Calculated properties

When OsGaPdAsTe2 (P21/c) is calculated with r²SCAN+rVV10, the average volume per atom is 20.3 Å³/atom.

We ran DFT (r2SCAN) on thallium magnesium fluoride (TlMgF3) (Fd-3m) and found that its total magnetic moment per atom is 0.00 μB/atom.

When Al2BaTe4 (P2/m) is calculated with r²SCAN+rVV10, the average volume per atom is 35.3 Å³/atom. In experiments on Al2BaTe4 (P4/nbm), the volume is 34.77 Å³/atom (diffraction).

We ran r²SCAN+rVV10 on the (10-10) surface of ordered In0.75Ga0.25N (P63mc) and found that its E_surf is 1.68 J/m2.

When a dilute Cu impurity in Zr3Sc2C5 (R-3m) is calculated with DFT (r2SCAN), the copper heat of solution is 0.97 eV, the heat of solution of copper at its solubility limit is 1.00 eV, the misfit volume of Cu is 10.2 Å3 and the ΔH_sol(saturation) − ΔH_sol(elemental reference) is 0.02 eV.

When ZnIn2SnN4 (Pmn21) is calculated with hybrid DFT (HSE06), the E_form is 0.05 eV/atom.

When Zr5Sn3 (P63/mcm) is calculated with DFT (r2SCAN), the calculated VBM–CBM gap is 0.00 eV. Experimentally, it has a band gap of 0 eV (a metal, no gap).

When Ta16CsC8P4O2Se6 (P-6m2) is calculated with DFT (r2SCAN), the average volume per atom is 18.1 Å³/atom.

When Ag2CaSiS4 (I222) is calculated with r²SCAN+rVV10, the average volume per atom is 20.8 Å³/atom.

When Sn3PdO8 (Cmmm) is calculated with r²SCAN+rVV10, the E_form is -1.57 eV/atom.

We ran a hybrid's calculation of manganese's light (HSE06 ΔSCF on r²SCAN+U's structure, scaled to measurement) on forsterite (magnesium orthosilicate) and found that its E_em(Mn²⁺) is 1.97 eV.

When ordered ZnSe0.5S0.5 (P-4m2) is calculated with hybrid DFT (HSE06), the calculated VBM–CBM gap is 2.82 eV.

When the (010) surface of ordered Mg0.5Hg0.5Se (Pmn21) is calculated with the study of adsorption in HSE06 (starting from r²SCAN+rVV10's structures), the HSE06-calculated oxygen adsorption energy ΔE_O is 1.99 eV, the HSE06-calculated sulfur adsorption energy ΔE_S is 0.98 eV and the difference in adsorption energies (O minus S) at the HSE06 level is 1.01 eV.

When vanadium monosulfide (VS) (Imm2) is calculated with DFT (r2SCAN), the E_form is -0.94 eV/atom. When VS (phase not stated) is measured, the formation enthalpy is -188 kJ/mol (298 K).

When Hf2Ti9SbO24 (P2) is calculated with HSEsol, the total magnetic moment per atom is 0.00 μB/atom.

When hafnium tetraiodide (HfI4) (C2/c) is calculated with G0W0 from r²SCAN (with r²SCAN's spin-orbit coupling added), the minimum vertical band gap from one-shot GW with spin-orbit coupling is 3.35 eV and the calculated minimum direct gap minus fundamental gap from G0W0 with spin-orbit coupling is 0.00 eV.